## Pb6S2Se3Te (space group C2/m)
HISS+SOC results
remark: doubtful: the gap is so narrow that the bands may be crossed or inverted
theoretical minimum direct energy gap: 0.097 eV

## ScZrSi2As2 (space group P4mm)
r2SCAN meta-GGA results
unit cell dimension a: 3.610 Å
c lattice constant: 8.410 Å
mass density: 5.186 g/cm^3
average distance from each atom to its closest neighbor: 2.674 Å

## Ag1 Li2 P1 S2 Se2 (space group #42)
r2SCAN meta-GGA results
directionally averaged hole effective mass (harmonic mean): 0.989 m₀
frequency of the highest optical mode at Γ in the computed cell: 508.3 cm^-1
formation energy referenced to the I-42m phases of Li₂AgPS₄ and Li₂AgPSe₄: 4.797 meV atom⁻¹

## palladium copper antimonide (PdCuSb₂) (space group #164)
DFT (PBEsol) results
ΔEf: -0.25 eV/atom

## Ba1 I1 Te1 (space group #71)
r2SCAN0 results
theoretical band-gap energy: 2.60 eV

## Ag1 Au1 Ca2 Cu2 Si4 (space group #21)
r2SCAN meta-GGA results
mean bond length at the Au site for 4-fold coordination: 2.480 Å

## ordered CsZnAs₀.₅P₀.₅ (space group #12)
r2SCAN meta-GGA results
theoretical band-gap energy: 0.71 eV

## Ti-Ru-Ir compound Ti₃Ru₄Ir (space group #166)
OFR2 results
density of electronic states g(E) within roughly 0.2 eV on either side of the Fermi level: 0.796 states/eV per atom

## rubidium mercury phosphide (Rb₄HgP₂) (space group #166)
BEEF-vdW results
ΔEf: -0.33 eV/atom

## CaMnC2O6 (space group R-3)
WC results
net spin moment: 0.50 μB/atom

## Ni-Ag-Zn compound Ni₂AgZn (space group #123), P = 6 GPa
HISS results
theoretical band-gap energy: 0.00 eV

## NbAl (space group P63/mmc)
DFT (PBEsol) results
C13: 79.77 GPa
C33: 303.2 GPa
C44: 91.67 GPa
isotropic Poisson ratio (VRH): 0.316
longitudinal sound speed in the polycrystalline material: 6.268 km/s
isotropic aggregate VS: 3.252 km/s

## SiC (space group Imm2)
DFT (PBEsol) results
mean atomic volume: 10.8 A^3/atom
measured: SiC (R3m): volume 10.33 Å³/atom (diffraction)

## Zr-Mo-Au compound Zr₃MoAu₂ (space group #123)
HSE06 hybrid DFT results
remark: doubtful: it includes the strain energy of another functional's geometry
ΔEf: -0.37 eV/atom

## ZrWTi2Si4 (space group Pm)
PET-OMAD-S (machine-learned potential) results
mean atomic volume: 15.0 A^3/atom

## rubidium lithium thallium antimonide (RbLiTlSb) (space group #160)
HSE06 hybrid DFT results
theoretical minimum direct energy gap: 1.258 eV